First-principles data

At the PBE+D3(BJ) level, α-cristobalite silica shows a calculated band gap of 5.5 eV. Measurements on SiO2 (amorphous, fused silica) find a band gap of 9.0 eV (298 K). At the HSE06@PBE level, tetragonal RbCsH$_2$ (P4/mmm) shows a calculated band gap of 3.0 eV. According to GGA-PBEsol, rock-salt CdTe (Fm-3m) has a calculated band gap of 0.0 eV. In experiments on CdTe (F-43m), the band gap is 1.56 eV (0 K). According to HSE, a (001)-oriented film of calcium oxide (CaO) (thickness ~14 Å, Sr replacing the outermost Ca atoms) has a calculated band gap of 2.8 eV. At the rVV10 level, a two-dimensional (2D) nanosheet of monoclinic ZrHfSe$_2$Te$_2$ (P2/m) (2-layer slab) shows a calculated band gap of 0.0 eV. At the HSE level, monoclinic Bi$_4$Se$_2$S$_3$Te (Cm) shows a calculated band gap of 0.9 eV. According to optB88-vdW, the (10-10) surface of Ba2SrPt3Sb3 (R32) (4.5 Å film) has a calculated band gap of 0.0 eV. At the HSE level, a two-dimensional (2D) nanosheet of α-germanium selenide (3-layer slab) shows a calculated band gap of 1.4 eV. In the lab, GeSe (Pnma) shows a band gap of 1.26 eV (nanostructure, 4 layers, diffuse reflectance). At the PBE0@PBE level, the (11-20) surface of Li2NbBiO6 (R-3) (10.5 Å film) shows a calculated band gap of 2.8 eV. According to GGA-PBEsol, monoclinic InGaN$_2$ (C2/m) has a calculated band gap of 0.5 eV. Experimentally, In0.5Ga0.5N (alloy, wurtzite, P63mc) has a band gap of 1.75 eV (film, 295 K, optical absorption). According to HSE06@PBE, the (100) face of tetragonal Zn$_2$CdTe$_3$ (I-4m2) (t$_{film}$ = 8.8 Å) has a calculated band gap of 2.4 eV. According to optB86b-vdW, NbWS4 (Cm) has a calculated band gap of 0.0 eV. At the r²SCAN+rVV10 level, the (001) face of cubic aluminum nitride (AlN) (Fm-3m) (t$_{film}$ = 14.2 Å) shows a calculated band gap of 3.8 eV. Measurements on bulk AlN (P63mc) find a band gap of 6.28 eV. According to GGA-PBEsol, the (010) face of monoclinic GST (Ge$_2$Sb$_2$Te$_5$) (Cm) (t$_{film}$ = 12.0 Å) has a calculated band gap of 0.4 eV. When bulk Ge2Sb2Te5 (amorphous) is measured, the optical gap is 0.7 eV (optical absorption). According to HSE06@PBE, a (101)-oriented film of platinum(II) sulfide (PtS) (thickness: approx. 9 Å) has a calculated band gap of 1.2 eV. According to GGA-PBE, the (100) face of orthorhombic titanium orthosilicate (TiSiO$_4$) (Cmmm) (t$_{film}$ = 12.6 Å) has a calculated band gap of 1.3 eV.